Formula & Space group & Case & Theory & Result & measured \\
\hline
SnSi$_{3}$C$_{4}$ & R3m & substitutional nitrogen on the carbon site (N$_{C}$) (site 1 of 2), ε$_{biaxial}$ = -0.5%, strain plane (111) in the ordered-cell basis, doping level 1/16 & DFT-PBEsol & unit-cell edge length a 6.364 Å; c 7.830 Å; ⟨d⟩ from the doped site to its 4 NNs 1.979 Å; relative variation of the volume per atom -0.213 % & - \\
Mg5ZnO6 & P2/m & P substituting for O (site 1 of 4), 1 in 12 & DFT-PBE & unit-cell edge length a 5.307 Å; b 3.123 Å; c 7.659 Å; ⟨d⟩ from the doped site to its 6 NNs 2.365 Å; relative variation of the volume per atom 9.245 % & - \\
In$_{3}$GaTe$_{2}$Se$_{2}$ & P3m1 & substitutional antimony on the tellurium site (Sb$_{Te}$) (site 1 of 2), 1 in every 8 substituted & PBE+D3(BJ) & unit-cell edge length a 4.117 Å; c 16.92 Å; ⟨d⟩ from the doped site to its 3 NNs 2.801 Å; relative variation of the volume per atom -0.875 % & - \\
1T-PtTe$_{2}$ & - & - & r2SCAN+D3(BJ) & unit-cell edge length a 4.037 Å; c 5.279 Å & a = 4.025, c = 5.224 Å (trigonal 1T (CdI2 type), single crystal, X-ray diffraction) \\
ZrNi4As2 & P42/mnm & - & DFT-PBEsol & unit-cell edge length a 6.992 Å; c 3.719 Å; calculated density 8.693 g/cc; mean nearest-neighbour (NN) spacing 2.396 Å; shortest nearest-neighbor distance 2.328 Å & - \\
Ta$_{5}$As$_{4}$ & I4/m & - & DFT-PBEsol & unit-cell edge length a 9.787 Å; c 3.390 Å; calculated density 12.32 g/cc; mean nearest-neighbour (NN) spacing 2.637 Å; shortest nearest-neighbor distance 2.611 Å & a = 9.797, c = 3.43 Å (single crystal, diffraction) \\
In5AlAs2Sb4 & P3m1 & Si substituting for Sb (site 3 of 4), 1 in 16 & DFT-PBE & unit-cell edge length a 4.510 Å; c 22.25 Å; ⟨d⟩ from the doped site to its 4 NNs 2.608 Å; relative variation of the volume per atom -1.183 % & - \\
HfPdNi$_{2}$Ge$_{2}$ & P4mm & - & DFT-PBEsol & unit-cell edge length a 3.724 Å; c 6.217 Å; calculated density 10.54 g/cc; mean nearest-neighbour (NN) spacing 2.448 Å; mean Hf–neighbor distance (9 nearest neighbors) 2.744 Å & - \\
GaAl2B2N5 & Cm & Mg substituting for Al (site 1 of 2), 12.5% Mg & DFT-PBEsol & unit-cell edge length a 15.05 Å; b 2.860 Å; c 4.215 Å; ⟨d⟩ from the doped site to its 4 NNs 1.986 Å; relative variation of the volume per atom 0.848 % & - \\
NbMoCo$_{2}$Si$_{2}$ & Pmn2$_{1}$ & - & DFT-PBE & unit-cell edge length a 3.612 Å; b 6.163 Å; c 7.005 Å; calculated density 7.728 g/cc; mean nearest-neighbour (NN) spacing 2.378 Å; mean Nb–neighbor distance (11 nearest neighbors) 2.726 Å & - \\
matlockite-type BaFCl & P4/nmm & - & DFT-PBE & unit-cell edge length a 4.443 Å; c 7.349 Å; calculated density 4.391 g/cc; mean nearest-neighbour (NN) spacing 2.871 Å; shortest nearest-neighbor distance 2.683 Å & a = 4.394 Å (PbFCl type), density = 4.51 g/cm³ (tetragonal, 291 K) \\
Hf$_{2}$MoSiC$_{4}$ & P3m1 & substitutional tantalum on the hafnium site (Ta$_{Hf}$) (site 1 of 2), 1 in every 8 substituted & DFT-PBEsol & unit-cell edge length a 3.364 Å; c 10.93 Å; ⟨d⟩ from the doped site to its 4 NNs 2.047 Å; relative variation of the volume per atom -0.851 % & - \\
LiAlPI & R3m & substitutional magnesium on the lithium site (Mg$_{Li}$), 1 in every 7 substituted & DFT (LDA) & unit-cell edge length a 4.224 Å; c 19.59 Å; ⟨d⟩ from the doped site to its 3 NNs 2.484 Å; relative variation of the volume per atom 2.842 % & - \\
InGaSc$_{2}$N$_{4}$ & P3m1 & - & DFT-PBEsol & unit-cell edge length a 3.435 Å; c 10.74 Å & - \\
akimotoite (MgSiO$_{3}$) & R-3 & - & DFT-PBE & unit-cell edge length a 4.784 Å; c 13.73 Å; calculated density 3.675 g/cc; mean nearest-neighbour (NN) spacing 1.830 Å; shortest nearest-neighbor distance 1.785 Å & a = 4.728, c = 13.559 Å (ilmenite type), density = 3.795 g/cm³ (ilmenite structure, 298 K) \\
CuGaTi$_{2}$O$_{6}$ & R3 & substitutional mercury on the gallium site (Hg$_{Ga}$), 1 in every 4 substituted & DFT-PBE & unit-cell edge length a 5.154 Å; c 14.13 Å; ⟨d⟩ from the doped site to its 6 NNs 2.335 Å; relative variation of the volume per atom 3.470 % & - \\
In$_{2}$GaAlAs$_{4}$ & R3m & substitutional germanium on the indium site (Ge$_{In}$) (site 2 of 2), 25% Ge doping & DFT-r2SCAN & unit-cell edge length a 4.180 Å; c 39.98 Å; ⟨d⟩ from the doped site to its 4 NNs 2.482 Å; relative variation of the volume per atom -1.476 % & - \\
Ir$_{2}$Se$_{3}$ & Pbcn & substitutional cobalt on the iridium site (Co$_{Ir}$), 6.25% Co doping & DFT-r2SCAN & unit-cell edge length a 8.950 Å; b 6.334 Å; c 6.473 Å; ⟨d⟩ from the doped site to its 6 NNs 2.451 Å; relative variation of the volume per atom -0.649 % & - \\
ScAlN$_{2}$ & C2/m & biaxially strained by +1% in the (11-20) plane ({110} in cubic notation) & DFT-PBE & unit-cell edge length a 5.349 Å; b 3.044 Å; c 5.300 Å & - \\
Co$_{3}$Pt$_{2}$Cu$_{3}$ & P4mm & - & DFT-PBEsol & unit-cell edge length a 3.645 Å; c 7.262 Å & - \\
HfSeS & P-3m1 & Sn substituting for Hf (next to 6 Se), 1 in 12 & PBE+D3(BJ) & unit-cell edge length a 3.665 Å; c 23.76 Å; ⟨d⟩ from the doped site to its 6 NNs 2.714 Å; relative variation of the volume per atom 0.932 % & - \\
Mg$_{5}$CdO$_{6}$ & C2/m & - & DFT-PBE & unit-cell edge length a 16.03 Å; b 3.068 Å; c 5.341 Å; calculated density 4.423 g/cc; mean nearest-neighbour (NN) spacing 2.129 Å; mean Cd–neighbor distance (6 nearest neighbors) 2.301 Å & - \\
MgPt$_{2}$In$_{3}$ & R3m & - & DFT-PBE & unit-cell edge length a 4.559 Å; c 22.16 Å & - \\
Na$_{2}$Be$_{2}$O$_{3}$ & P2$_{1}$/c & - & DFT-r2SCAN & unit-cell edge length a 4.892 Å; b 5.213 Å; c 5.321 Å & - \\
rutile CrO2 & P42/mnm & - & DFT-PBEsol & unit-cell edge length a 4.394 Å; c 2.890 Å & a = 4.41 Å \\
zinc blende SiGe & - & - & DFT-PBE & unit-cell edge length a 5.596 Å; calculated density 3.817 g/cc; mean nearest-neighbour (NN) spacing 2.423 Å; mean Ge–neighbor distance (4 nearest neighbors) 2.423 Å & - \\
CsO$_{3}$Cl & P2$_{1}$/m & substitutional selenium on the chlorine site (Se$_{Cl}$), 25% Se doping & DFT-r2SCAN & unit-cell edge length a 5.232 Å; b 6.058 Å; c 7.290 Å; ⟨d⟩ from the doped site to its 3 NNs 1.666 Å; relative variation of the volume per atom 1.254 % & - \\
HfGeO$_{4}$ & Pmn2$_{1}$ & substitutional tantalum on the hafnium site (Ta$_{Hf}$), 1 in every 4 substituted & DFT-PBEsol & unit-cell edge length a 3.065 Å; b 9.322 Å; c 4.634 Å; ⟨d⟩ from the doped site to its 6 NNs 2.006 Å; relative variation of the volume per atom 0.254 % & - \\
HfTiN$_{2}$ & P4/mmm & - & DFT-PBEsol & unit-cell edge length a 3.094 Å; c 4.373 Å & - \\
AuCuIn$_{2}$ & P-3m1 & - & DFT-PBEsol & unit-cell edge length a 4.215 Å; c 5.207 Å; calculated density 10.16 g/cc; mean nearest-neighbour (NN) spacing 2.655 Å; mean In–neighbor distance (6 nearest neighbors) 2.762 Å & - \\
AgAu$_{2}$ & Immm & - & DFT-PBEsol & unit-cell edge length a 2.854 Å; b 4.096 Å; c 8.642 Å; calculated density 16.50 g/cc; mean nearest-neighbour (NN) spacing 2.854 Å; shortest nearest-neighbor distance 2.854 Å & - \\
wurtzite CdS & P6$_{3}$mc & - & DFT-PBEsol & unit-cell edge length a 4.130 Å; c 6.721 Å & a = 4.136, c = 6.713 Å (hexagonal) \\